Simulation summary

We ran PET-OMat-S+D3(BJ) (machine-learned potential) on YHfNO2 (I2_12_12_1) and found that its mean atomic volume is 13 A^3/atom. When CsCaSbCl6 (P312) (+0.5% (0001) biaxial strain) is calculated with PBEsol, the mean atomic volume is 36 A^3/atom. When AgZn5 (Cmmm) (+2.4% biaxial strain in the (001) plane) is calculated with PBEsol, the mean atomic volume is 15 A^3/atom. We ran vdW-DF3-opt2 on cubic BaNbO3 (pressure: 3 GPa) and found that its mean atomic volume is 14 A^3/atom. In experiments on BaNbO3 (Pm-3m) at ambient pressure, the volume is 13.18 Å³/atom (diffraction). We ran HSE06 on BaSrY2O5 (P-1) (P-1 ordering, 100% unlike pairs) and found that its mean atomic volume is 17 A^3/atom. We ran LDA on FeAl4 (I4/m) and found that its mean atomic volume is 13 A^3/atom. When rock-salt GeS is calculated with rev-vdW-DF2, the mean atomic volume is 20 A^3/atom. In the lab, GeS (Pnma) shows a volume of 20.54 Å³/atom (diffraction). When C4H20B4Br2N2O6 (P-1) (pressure: 3 GPa) is calculated with HSE06+D3(BJ), the mean atomic volume is 8 A^3/atom. We ran WC on Zr2Cu2GeSiSb2 (P-4m2) and found that its mean atomic volume is 18 A^3/atom. When hcp Fe (P63/mmc) (+2% uniaxial strain along [1-100]) is calculated with r²SCAN, the mean atomic volume is 10 A^3/atom. In the lab, unstrained Fe (Im-3m) shows a volume of 11.64 Å³/atom (10 K, diffraction). When K2PbZn2S4 (C2/m) is calculated with SevenNet-l3i5 (machine-learned potential), the mean atomic volume is 26 A^3/atom. When La2Ir3CuAl4 (P-4m2) is calculated with PET-OMat-S (machine-learned potential), the mean atomic volume is 19 A^3/atom. We ran PBEsol on Lu3Sc3Al2N (Fmm2) and found that its mean atomic volume is 20 A^3/atom. When Sr2Se3 (P-1) is calculated with HSE06, the mean atomic volume is 30 A^3/atom. When HfWMn4 (F-43m) is calculated with PET-OMAD-S (machine-learned potential), the mean atomic volume is 13 A^3/atom. We ran PET-OMAD-S+D3(BJ) (machine-learned potential) on La2GeBr2 (P-3m1) (remark: doubtful: it relaxed to a cell whose proportions differ from the given one's by over 8%) and found that its mean atomic volume is 30 A^3/atom. When VMoPd10 (C2/m) is calculated with PET-OMat-S (machine-learned potential), the mean atomic volume is 15 A^3/atom. When Ca2LaYGa4Si4 (C2/m) is calculated with HSE06, the mean atomic volume is 22 A^3/atom. When Ba2Sr2Zn (I4/mmm) (+2.25% uniaxial strain parallel to [100]) is calculated with PET-MAD-S 1.6 (machine-learned potential), the mean atomic volume is 49 A^3/atom. We ran HSE06+D3(BJ) on C14H4Cl6N4 (P-1) and found that its mean atomic volume is 14 A^3/atom. When AgAlSiTe4 (I-4) (+1.6% uniaxial strain along [001]) is calculated with B1WC, the mean atomic volume is 30 A^3/atom. We ran MACE-MPA-0 (machine-learned potential) on Ti4AlN3 MAX phase and found that its mean atomic volume is 11 A^3/atom. In the lab, it shows a volume of 11.33 Å³/atom (diffraction). We ran HSE06 on Ba2BiTaO6 (C2/m) (-4.5% uniaxial strain parallel to [010]) and found that its mean atomic volume is 15 A^3/atom. When Pt2Zn4GaSi (P-6m2) is calculated with r²SCAN, the mean atomic volume is 15 A^3/atom.